Crystal; Space group; System; Method; Remark; Result; observed
NaAsNI; R3m; -; PBEsol; -; E_form -0.03 eV per atom; -
InAlN2; Cm; uniaxial [100] strain of -1.5%; MACE-MPA-0+D3(BJ) (machine-learned potential); -; atomic volume 12.7 Å³/atom; -
rock salt tin telluride; -; -; PBEsol; -; bulk modulus B0 47 GPa; bulk modulus 37.8 GPa (isotropic average of measured elastic constants)
SnSi3O8; C2; at 10 GPa; r²SCAN; -; computed band gap 3.85 eV; -
HfVS2Se2; -; ultrathin sheet; PBE; doubtful; "density of electronic states g(E) within roughly 0.2 eV on either side of the Fermi level 0.431 states/eV per atom; maximum local spin moment 1.175 μB"; -
Sn2SeTe; P4/mmm; -; r2SCAN+rVV10; -; computed band gap 0.00 eV; -
Y2InGaO6; P-6m2; (0001) plane strained biaxially by -1%; MACE-MPA-0 (machine-learned potential); -; atomic volume 13.6 Å³/atom; -
MoSi3C4; Cm; uniaxial [001] strain of -3%; PBE; doubtful: the average over energy may be far from the value at the Fermi level itself, and can even change the other way; density of electronic states g(E) within roughly 0.4 eV on either side of the Fermi level 0.232 states/eV per atom; -
chalcopyrite cadmium silicon arsenide; I-42d; -; LDA; -; electron effective mass m* 0.04 m₀; -
InAl2N3; Cmc21; (001) plane strained biaxially by -2%; r²SCAN; -; "orientationally averaged effective hole mass (harmonic average) 0.759 m₀; strain energy per atom 12.96 meV atom⁻¹; mean in-plane normal stress in the tension-positive convention -8.751 GPa"; -
WTiO4; Cmmm; +2% biaxial strain in the (010) plane, other dimensions held; PBE; -; "average nearest-neighbor distance 2.022 Å; shortest W–neighbor distance in the first coordination shell 2.009 Å; maximum first-shell bond length around tungsten 2.043 Å"; -
tetragonal barium titanate; -; -; PBE; -; "lattice parameter a 3.996 Å; length of lattice vector c 4.227 Å; ρ 5.735 g/cm³; average nearest-neighbor distance 2.093 Å; shortest Ba–neighbor distance in the first coordination shell 2.820 Å; maximum first-shell bond length around barium 3.000 Å"; a = 3.989, c = 4.029 Å (tetragonal perovskite type), density 6.02 g/cm³ (perovskite)